Simulation summary

| compound | space group | experiment | theory | atomic volume [Å^3/atom] |
|---|---|---|---|---|
| trigonal CoPdNi₄ | P3m1 | - | SevenNet-0 (machine-learned potential) | 11.7 |
| trigonal Ba₃FeTaNbO₉ | P3m1 | - | DFT (PBEsol) | 13.4 |
| orthorhombic In₂NAs | Pmc2₁ | - | CHGNet 0.3.0 (machine-learned potential) | 22.1 |
| tetragonal HfTaN | P4/nmm | - | DFT (PBEsol) | 13.8 |
| HfPo | Fm-3m | HfPo (P63/mmc): volume 23.95 Å³/atom (diffraction) | PET-MAD-S 1.6 (machine-learned potential) | 27.2 |
| tetragonal Hf₃TaFe₄ | P4/mmm | - | DFT (PBEsol) | 14.6 |
| tetragonal Ta₅VCr₂ | I4/mmm | - | DFT (r2SCAN) | 15.8 |
| tetragonal Ta₄Mo₅ | I4/mmm | - | DFT (r2SCAN) | 16.6 |
| triclinic Li₂HPS₄ | P1 | - | DFT (PBEsol) | 18.1 |
| monoclinic ZnCd₃Ta₂N₆ | C2/m | - | DFT (r2SCAN) | 12.2 |
| orthorhombic InTe | Pnnm | InTe (Fm-3m): volume 29.22 Å³/atom (diffraction) | DFT (r2SCAN) | 30.1 |
| monoclinic VWRu₂Ni₄Si₁₀ | C2 | - | DFT (PBEsol) | 13.9 |
| YSc2In2N5 | I4/mmm | - | DFT (PBEsol) | 12.5 |
| monoclinic SbGaO₃ | Cm | - | DFT (r2SCAN) | 13.1 |
| MgAl₂O₄ spinel | Fd-3m | volume 9.42 Å³/atom (diffraction) | SG4 | 9.5 |
| tetragonal VCrRu₂ | P4/mmm | - | DFT (r2SCAN) | 13.4 |
| orthorhombic CuAlO₂ | Cmcm | CuAlO2 (R-3m): volume 10.04 Å³/atom (diffraction) | SevenNet-l3i5 (machine-learned potential) | 10.2 |
| trigonal BaSrZn₆In | P3m1 | - | r2SCAN+SOC | 22.1 |
| monoclinic Sc₆Te₄S | C2/m | - | DFT (r2SCAN) | 25.1 |
| BaSnNb2O8 | C2/m | - | hybrid DFT (HSE06) | 17.7 |
| tetragonal In₂Al₃Sb₅ | I-4m2 | - | DFT (PBEsol) | 31.2 |
| chalcopyrite CuInS₂ | - | volume 21.22 Å³/atom (diffraction) | DFT (PBEsol) | 20.8 |
| tetragonal MgAg₂GeS₄ | I-4 | - | DFT (r2SCAN) | 22.4 |
| orthorhombic SrScCuTe₃ | Cmcm | - | SevenNet-l3i5 (machine-learned potential) | 28.3 |
| monoclinic NbMoSe₄ | C2/m | - | r2SCAN+D3(BJ) | 21.2 |
| rocksalt ScS | - | volume 17.23 Å³/atom (diffraction) | MS-PBEl | 18.0 |
| orthorhombic Ce₄B₃C₅ | Pmm2 | - | DFT (r2SCAN) | 13.3 |
| monoclinic Ca₃MgTi₄O₁₂ | Pm | - | hybrid DFT (HSE06) | 10.9 |
| PtBiSe | P213 | - | PET-MAD-S 1.6 (machine-learned potential) | 23.0 |
| orthorhombic Pd₃Ag₂Sn | Cmmm | - | PET-OMat-S (machine-learned potential) | 17.0 |
| rhombohedral CaSnO₃ | R-3 | volume 13.29 Å³/atom (diffraction) | r2SCAN+rVV10+SOC | 13.2 |
| tetragonal Mn₃Co | P4/mmm | - | MEAM (force field) | 11.9 |